When CaMg3H4N4 [P2, monoclinic] is calculated with SOGGA, the volume is 10 Å³/atom. As measured, unstrained TiO2 (P42/mnm) has a volume of 10.41 Å³/atom (diffraction). We ran DFT (PBEsol) on TiO2(B) [C2/m] (+1% uniaxial strain along [001]) and found that its volume is 12 Å³/atom. When wolframite-type nickel(II) molybdate (-1% (001) biaxial strain) is calculated with DFT (r2SCAN) (remark: not the ground state), the lowest optical phonon at the zone centre (negative if imaginary) is 108.5 cm⁻¹. When RbAg2YCl6 [R-3, rhombohedral] (using the KAg2YCl6 cell parameters) is calculated with r²SCAN+SOC, the calculated smallest direct gap is 3.770 eV. We ran rVV10 on LuAlCl6 [C2, monoclinic] and found that its lowest optical phonon at the zone centre (negative if imaginary) is 52.41 cm⁻¹. When BeCd4SeTe4 [Imm2, orthorhombic] is calculated with hybrid DFT (HSE06), the calculated band gap is 1.6 eV. We ran DFT (PBEsol) on Rh10SnPb [C2/m] (remark: doubtful: it relaxed to a cell whose proportions differ from the given one's by over 8%) and found that its longitudinal speed of sound in a polycrystal is 5.403 km/s, its transverse speed of sound in a polycrystal is 2.793 km/s and its elastic Debye temperature is 380.6 K. We ran DFT (r2SCAN) on cubic rhenium(VI) oxide (+1.5% [111] uniaxial strain) and found that its resistivity times mean free path, ρλ (in the basal plane) is 13.16 10⁻¹⁶ Ω m², its resistivity times mean free path, ρλ (along c) is 12.78 10⁻¹⁶ Ω m², its energy relative to the unstrained cell is 1.898 meV/atom and its uniaxial stress, positive in tension is 3.109 GPa. When SrLa2InN [P4/mmm, tetragonal] is calculated with DFT (PBEsol), the lowest optical phonon at the zone centre (negative if imaginary) is 36.35 cm⁻¹. We ran DFT-LDA on ordered Hf0.5Zr0.5Ag [P4mm, tetragonal] and found that its volume is 18 Å³/atom. We ran GFN1-xTB (tight binding) on Si3C [P-3m1, trigonal] (ε = +3% along [11-20], all other strain components zero) and found that its lowest optical phonon at the zone centre (negative if imaginary) is 62.86 cm⁻¹. We ran hybrid DFT (HSE06) on CuHgAs [P63mc, hexagonal] (remark: doubtful: it relaxed to a cell whose proportions differ from the given one's by over 8%) and found that its energy of formation is 0.1 eV/atom. When KAgCu2Br4 [I222] is calculated with DFT-LDA, the mean electronic relative permittivity is 4.070 and the long-wavelength refractive index (mean over directions) is 2.017. We ran DFT (PBEsol) on TaTiSi [P-62m] and found that its elastic constant C33 is 269.9 GPa, its elastic constant C44 is 121.8 GPa, its Poisson's ratio (Hill average) is 0.279, its longitudinal speed of sound in a polycrystal is 5.917 km/s, its transverse speed of sound in a polycrystal is 3.277 km/s and its elastic Debye temperature is 437.0 K. We ran DFT (r2SCAN) on SrZnInSi2 [Imm2, orthorhombic] and found that its density of states within about 0.2 eV of the Fermi level is 0.199 states/eV per atom, its Drude plasma energy (mean over directions) is 4.875 eV and its resistivity times mean free path, ρλ (mean over directions) is 23.47 10⁻¹⁶ Ω m². When La3ScO [Pm-3m, cubic] is calculated with hybrid DFT (HSE06), the bulk modulus is 57 GPa. We ran DFT (PBEsol) on Si2Al3 [R-3m, rhombohedral] and found that its resistivity times mean free path, ρλ (along c) is 5.179 10⁻¹⁶ Ω m². When Y2AsN [P4/mmm, tetragonal] is calculated with DFT (r2SCAN) (remark: without LO-TO splitting), the top optical phonon is 287 cm-1. When Mg2CdZn2Te5 [Imm2] is calculated with DFT (r2SCAN), the density is 4.832 g/cm³, the mean distance to the nearest neighbour is 2.723 Å, the lattice constant a is 4.473 Å, the lattice constant b is 4.478 Å, the lattice constant c is 31.90 Å and the mean distance from the Te site to its 4 nearest neighbours is 2.749 Å. When ZnAlAsO [Pca21, orthorhombic] is calculated with r²SCAN+D3(BJ) (remark: doubtful), the static permittivity is 13. We ran DFT (r2SCAN) on GeGa2O4 [Ama2, orthorhombic] (-2% (010) biaxial strain) and found that its energy relative to the unstrained cell is 5.434 meV/atom and its mean in-plane stress, positive in tension is -2.975 GPa. Measurements on CuInS2 (chalcopyrite, I-42d) find a Debye temperature of 273 K (low-temperature limit, T to 0 K). When CuAu-ordered copper indium disulfide [P-4m2, tetragonal] is calculated with DFT (r2SCAN), the elastic Debye temperature is 290.0 K. When Ta2VCo2Ru [C2/m, monoclinic] is calculated with r²SCAN+rVV10, the volume is 14 Å³/atom. We ran DFT (PBEsol) on LiNaAl2S4 [I-4, tetragonal] and found that its energy of formation is -1.2 eV/atom. We ran DFT (r2SCAN) on Cu2HgSiSe4 [I-42m, tetragonal] and found that its shear modulus (Hill average) is 25.46 GPa, its Young's modulus (Hill average) is 67.71 GPa, its elastic constant C11 is 89.56 GPa, its elastic constant C12 is 56.47 GPa and its elastic constant C13 is 55.91 GPa. We ran DFT (r2SCAN) on LaPtGa3 [I4mm, tetragonal] and found that its resistivity from phonons at 300 K (in the basal plane) is 24.58 μΩ cm, its resistivity from phonons at 300 K (along c) is 32.93 μΩ cm, its electron-phonon coupling constant λ is 0.518 and its electrons' mean free path at 300 K is 6.368 nm. We ran MS2 on MgSc2N [R-3m, rhombohedral] and found that its density of states within about 0.2 eV of the Fermi level is 0.641 states/eV per atom and its mean Fermi velocity is 2.736 10⁵ m/s. When CaSnN2O8 [C2/m, monoclinic] is calculated with HSE06+BSE, the binding energy of the lowest direct exciton is 0.942 eV and the refractive index at 589 nm with excitons is 1.849. We ran HSEsol on MgZnGe2As4 [I-4, tetragonal] and found that its longitudinal speed of sound in a polycrystal is 4.916 km/s, its transverse speed of sound in a polycrystal is 2.729 km/s and its elastic Debye temperature is 317.6 K. When Hf2SnSe6 [R-3, rhombohedral] is calculated with r²SCAN+D3(BJ) (remark: without LO-TO splitting), the top optical phonon is 231 cm-1. When Ga3Al2AsP4 [Imm2, orthorhombic] is calculated with DFT (PBEsol), the shear modulus (Hill average) is 47.99 GPa, the Young's modulus (Hill average) is 120.6 GPa, the Poisson's ratio (Hill average) is 0.256, the Vickers hardness (empirical estimate) is 7.247 GPa and the longitudinal speed of sound in a polycrystal is 6.292 km/s. We ran revPBE0 on LiLa2AuO2Se2 [P-4m2, tetragonal] (+1.6% (001) biaxial strain) and found that its calculated smallest direct gap is 2.857 eV.